Crystal; Symmetry; Case; Theory; Remark; Result; experiment
rock-salt SrO; -; uniaxial [111] strain of -0.8%; GGA-PBEsol; -; volume 16.9 Å³ per atom; unstrained SrO (Fm-3m): volume = 17.01 Å³/atom (diffraction)
Co3N; P6322, hexagonal; uniaxial strain ∥ [0001]: +1.5%, transverse dimensions constant; rMGGAC; -; "density of states within about 0.2 eV of the Fermi level 0.656 states/eV per atom; spin polarisation near the Fermi level -2.72 %; largest spin moment on one atom 1.628 μB"; -
ordered Sc0.5Ga0.5N; R3m, rhombohedral; -; GGA-PBEsol; -; static permittivity 12.2; -
VW2N3; Cm; on the lattice of TaW2N3; TASK; -; density of states within about 0.2 eV of the Fermi level 0.560 states/eV per atom; -
Cu3N; Pm-3m, cubic; -; r²SCAN; without LO-TO splitting; top optical phonon 668 cm⁻¹; Cu3N (cubic anti-ReO3, Pm-3m): highest zone-centre phonon = 629.1 cm⁻¹ (film, FTIR reflectivity and transmissivity)
W3SnSe4Te4; Pmm2; on the lattice of W3VSe4Te4; rVV10; -; density of states within about 0.4 eV of the Fermi level 0.422 states/eV per atom; -
Rb2FCl; R-3m, rhombohedral; -; M06-2X; -; calculated smallest direct gap 7.999 eV; -
tetragonal zircon BiVO4; I41/amd, tetragonal; +1.6% isotropic strain within the (001) plane; GGA-PBEsol; without LO-TO splitting; top optical phonon 849 cm⁻¹; unstrained BiVO4 (I41/amd): highest zone-centre phonon = 858 cm⁻¹ (Raman)
ordered Sn0.5Ge0.4Si0.1; Imm2, orthorhombic; under +0.75% shear between [001] and [100]; GGA-PBEsol; -; "density of states within about 0.2 eV of the Fermi level 0.095 states/eV per atom; energy relative to the unstrained cell 0.174 meV/atom; shear stress 0.264 GPa"; -
ordered HgS0.4Te0.6; I-4m2, tetragonal; -; r²SCAN; -; "density 7.653 g/cm³; mean distance to the nearest neighbour 2.716 Å; lattice constant a 4.508 Å; lattice constant c 30.97 Å; mean distance from the Hg site to its 4 nearest neighbours 2.739 Å"; -
NaMgAsO4; I-4, tetragonal; -; GGA-PBEsol; doubtful; hole mass (harmonic mean over directions) 7.685 m_e; -
IrRhPt10; I4/mmm, tetragonal; +1.5% isotropic strain within the (001) plane; GGA-PBEsol; -; lowest optical phonon at the zone centre (negative if imaginary) 56.11 cm⁻¹; -
TiPd7; Fm-3m, cubic; -; HSE; -; bulk modulus 184 GPa; -
WRuIr2; I-4m2, tetragonal; with the lattice vectors of WRuNi2; HSE; -; calculated band gap 0.00 eV; -
BaLaPd2P2; P-3m1, trigonal; external pressure of 3 GPa; PET-MAD-S 1.6 (machine-learned potential); without LO-TO splitting; top optical phonon 248 cm⁻¹; -
fergusonite LuNbO4; -; uniaxial [100] strain of +0.8%; r²SCAN; -; "lattice constant a 7.070 Å; lattice constant b 10.82 Å; lattice constant c 5.068 Å; density 7.731 g/cm³; mean distance to the nearest neighbour 1.945 Å; shortest distance from Lu to its first shell of neighbours 2.278 Å"; LuNbO4 (C2/c): a = 6.981, b = 10.827, c = 5.041 Å (single crystal, single-crystal X-ray diffraction, on the paper's own axes)